Computed values

Sc4ZrAlSi4 in Amm2 by PBE -> formation energy -0.76 eV/atom
tsumgallite (gallium oxide hydroxide) by HSE06 -> theoretical lowest direct bandgap 5.47 eV; vs experimental value: GaO(OH) (Pnma): band gap 4.9 eV (nanostructure, UV-vis absorption)
tetragonal Co2VO6 in No. 136 by r²SCAN -> max. atomic moment 0.32 μ_B, saturation magnetization 0.15 T, magnitude of the spin polarisation P at the Fermi energy 100 %, energy of the lowest non-ferromagnetic order relative to the ferromagnetic state 22 meV per magnetic atom
monoclinic KCoF4 in No. 11 by r2SCAN+U -> net magnetization 0.00 μB per atom
rhombohedral manganic oxide (Mn2O3) in No. 148 by r2SCAN+U+rVV10 -> crystallographic density Dx 5.16 g/cm³, decomposition energy (negative if stable) 18 meV per atom; vs experimental value: Mn2O3 (cubic, Ia-3): density 4.81 g/cm³
tetragonal K4Ni3F12 in No. 139 by r2SCAN+U -> theoretical energy gap 0.00 eV
tetragonal Cs5MnSe4 in No. 82 by PBE -> net magnetization 0.40 μB per atom
cubic Ta2ReTc in No. 225 by PBEsol -> formation energy -0.45 eV/atom
tetragonal K2La2Ti3O10 in No. 139 by r2SCAN+rVV10 -> G 61 GPa, elastic modulus (E) 157 GPa
monoclinic mercuric bromoiodide (HgIBr) in No. 8 by r2SCAN+D4 -> crystallographic density Dx 6.03 g/cm³, decomposition energy (negative if stable) 10 meV per atom
hexagonal ScBeGe in No. 194 by r²SCAN -> formation energy -0.65 eV/atom
kutnahorite (CaMn(CO3)2) by r2SCAN+U -> formation energy -2.19 eV/atom
CaNi4Ge2 in I4/mcm by r²SCAN -> volume per atom 14.1 Å³/atom
trigonal LiFeRuI6 in No. 149 by r²SCAN -> volume per atom 33.1 Å³/atom
monoclinic ZnMn4Fe2O7 in No. 5 by r2SCAN+U -> net magnetization 0.00 μB per atom
monoclinic Rb2PtSe5 in No. 11 by r2SCAN+rVV10 -> net magnetization 0.00 μB per atom